ωB97X gives rhombohedral GdKTe₂ (space group R-3m) (+1.5% [1-100] uniaxial strain) a maximum site-projected spin moment of 6.862 μB.

HSE06 predicts that Ti3Au2In (space group P4/mmm) (at 16 GPa) (remark: doubtful) has a maximum site-projected spin moment of 0.794 μB.

HSE06 predicts that tetragonal Zn₂GeVAs₄ (space group I-42m) (remark: not the ground state) has a maximum site-projected spin moment of 1.310 μB.

MGGAC gives trigonal CeLi₃Sb₂ (space group P-3m1) (+3.6% shear deformation between [11-20] and [1-100]) a maximum site-projected spin moment of 1.062 μB and a median optical excitation energy of 3.271 eV.

LDA+U gives Sr2NiSeO6 (space group I4/m) (on the lattice of Sr2NiTeO6) a maximum site-projected spin moment of 1.791 μB.

HSE06 predicts that cubic GaCr (space group Pm-3m) has a maximum site-projected spin moment of 3.683 μB.

vdW-DF-cx predicts that tetragonal Ni₃CoRu₆ (space group P4mm) (ε_biax = -3.6% in the (001) plane) (remark: doubtful) has a maximum site-projected spin moment of 0.621 μB.

As measured, LaFeO3 (orthorhombic perovskite, Pnma) has an ordered moment of 4.6 μB (for Fe). PBEsol+U gives LaFeO3 (space group R-3c) (spins up-down-up-down) a maximum site-projected spin moment of 3.819 μB.

MGGAC predicts that YUO4 (space group P4/mmm) (+2.4% biaxial strain in the (001) plane, other dimensions held) has a maximum site-projected spin moment of 1.170 μB.

r²SCAN predicts that rhombohedral AlSmH₆ (space group R-3m) has a maximum site-projected spin moment of 4.975 μB.

PBEsol+SOC gives α-O (space group C2/m) (started as C2/m) a maximum site-projected spin moment of 0.805 μB and a largest orbital moment magnitude on any atom of 0.001 μB.

HSE06 predicts that Sr3RuFe2O9 (space group P-3m1) (+0.5% biaxial strain in the (11-20) plane) has a maximum site-projected spin moment of 3.961 μB.

r2SCAN+SOC gives trigonal CrRbTeO₆ (space group P312) a maximum site-projected spin moment of 1.153 μB and a largest orbital moment magnitude on any atom of 0.005 μB.

r²SCAN gives Ca2YRuO6 (space group C2/m) (on the lattice of Ca2ScRuO6) a maximum site-projected spin moment of 2.079 μB.

vdW-DF-C09 gives InMnGaCl6 (space group P312) (spins alternating (10-10) planes) a maximum site-projected spin moment of 4.437 μB.

HSE12s gives tetragonal RuCaSr₂O₆ (space group I4/m) (ε_biax = -1.6% in the (001) plane) a maximum site-projected spin moment of 1.232 μB, a strain energy Es of 5.273 meV atom⁻¹ and a direction-averaged in-plane stress σip (positive for tension) of -4.065 GPa.

PBEsol gives NaTbO2 (space group C2/m) (P2/m order with 50% unlike pairs) a maximum site-projected spin moment of 5.798 μB and an energy relative to the R-3m ordering of 0.002 meV atom⁻¹.

r²SCAN predicts that Np2Se5 (space group P42/nmc) (remark: doubtful: the k-mesh, or the interpolation on it, may be too coarse) has a maximum site-projected spin moment of 3.315 μB.

HSE06 gives Cu2FeAlO4 (space group P-3m1) (remark: doubtful: the run may have ended in a false, metastable or unconverged electronic or spin state) a maximum site-projected spin moment of 1.061 μB.

mBEEF predicts that tetragonal CoAg₂SiTe₄ (space group I-42m) (ε_biax = +1.6% in the (001) plane) has a maximum site-projected spin moment of 2.312 μB.

PBEsol+U gives tetragonal Ta₂CuO₆ (space group P4₂/mnm) a maximum site-projected spin moment of 0.738 μB.

HSE06 predicts that rhombohedral MnLi₂TeO₆ (space group R3) (up-up-down spin configuration) has a maximum site-projected spin moment of 2.926 μB and an energy relative to the ferromagnetically initialized state of 4.526 meV per Mn atom.

TASK predicts that monoclinic V₂Sc₂AsP₃O₁₆ (space group Cm) (FM state) has a maximum site-projected spin moment of 1.988 μB.

HSE06 predicts that cubic GaMo₄Te₄Se₄ (space group F-43m) (+1.5% biaxial strain in (001), no Poisson relaxation) has a maximum site-projected spin moment of 0.247 μB.

rev-vdW-DF2+U+SOC predicts that a 2D form of AmOI has a maximum site-projected spin moment of 5.765 μB and a largest orbital moment magnitude on any atom of 1.725 μB.

In experiments on FeBr3 (R-3) at ambient pressure, the ordered moment is 4.9 μB (single crystal, for Fe, 4.8 K, single-crystal neutron diffraction). r2SCAN+rVV10 gives rhombohedral FeBr₃ (space group R-3) (under 0.5 GPa) a maximum site-projected spin moment of 3.942 μB.

HSE06+D3 predicts that cubic C₄H₁₂Br₄FeP (space group F-43m) has a maximum site-projected spin moment of 3.950 μB.

v2-sregTM gives orthorhombic RuTiBa₄O₈ (space group Cmmm) (-1.5% [010] uniaxial strain) a maximum site-projected spin moment of 1.342 μB.

HSE06 gives orthorhombic CoCu₂O₃ (space group Pmmn) (remark: doubtful) a maximum site-projected spin moment of 2.694 μB.

HSE06 predicts that orthorhombic Mn₂LaSiN (space group Cmcm) (uniaxial [100] strain of +1.5%, laterally clamped) has a maximum site-projected spin moment of 3.935 μB.

HSE06 gives cubic Mo₂Y₂O₇ (space group Fd-3m) (+1.6% [001] uniaxial strain) a maximum site-projected spin moment of 1.802 μB.

r2SCANh gives trigonal Ce₂S₂Te (space group P-3m1) (same cell size and shape as Lu₂S₂Te) a maximum site-projected spin moment of 0.948 μB.